DFT results

rVV10 gives hexagonal BN (boron nitride) (space group P$\bar{6}$m2) (-1.5% [1$\bar{1}$00] uniaxial strain) a V/N of 9 Å^3/atom. In the lab, unstrained BN (F-43m) shows a volume of 5.91 Å³/atom (diffraction).
GGA-PBEsol gives cubic LiScRhP (space group F$\bar{4}$3m) a V/N of 13 Å^3/atom.